fcc nickel by DFT (PBEsol) => second-order elastic constant C12 186.0 GPa, second-order elastic constant C44 153.3 GPa, largest atomic spin magnetic moment 0.659 μB, Hill-averaged Poisson ratio 0.294, aggregate compressional wave velocity V_P 6.356 km/s, transverse wave speed c_T in a polycrystalline solid 3.436 km/s [lab value: C12 150 GPa (fcc, single crystal), C44 124.7 GPa (fcc), ordered moment 0.6 μB (for Ni, reduced to saturation at 0 K), Poisson's ratio 0.31 (fcc), longitudinal speed of sound 6040 m/s (298 K), transverse speed of sound 3105 m/s (fcc, polycrystal)]